First-principles data

Compound & Space group & Case & Theory & Volume per atom [A^3/atom] & experiment \\
\hline
cubic CrRu3 & Pm-3m, cubic & - & BEEF-vdW & 13 & - \\
orthorhombic C4H10N2O4 & P2_12_12_1, orthorhombic & - & r²SCAN+D3(BJ) & 8 & volume = 8.11 Å³/atom (diffraction) \\
tetragonal O12Pb4TiZr3 & P4/mmm, tetragonal & under an applied pressure of 2 GPa & GGA-PBEsol & 13 & - \\
2H-MoTe2 & P6_3/mmc, hexagonal & - & r²SCAN+rVV10 & 26 & volume = 24.96 Å³/atom (diffraction) \\
orthorhombic Cd4S7Sn3 & Imm2, orthorhombic & - & PET-OMAD-S (machine-learned potential) & 21 & - \\
orthorhombic Co2MoNbRu4 & Pmm2, orthorhombic & - & GGA-PBEsol & 13 & - \\
orthorhombic O3Se & Cmcm, orthorhombic & under an applied pressure of 1 GPa & rev-vdW-DF2 & 18 & O3Se (P-421c) at ambient pressure: volume = 15.32 Å³/atom (diffraction) \\
tetragonal Ga2Ir4MoW & P4/mmm, tetragonal & - & PET-OMat-S (machine-learned potential) & 15 & - \\
BaMoPO6 & P312 & - & r²SCAN & 14 & - \\
monoclinic Ba3Cu4O8Sr & Cm, monoclinic & (010) plane strained biaxially by +1% & MACE-MPA-0 (machine-learned potential) & 17 & - \\
tetragonal Co4Ga3Mg & P4/mmm, tetragonal & - & r²SCAN & 12 & - \\
monoclinic Co2W & C2/m, monoclinic & under an applied pressure of 3 GPa & r²SCAN & 12 & - \\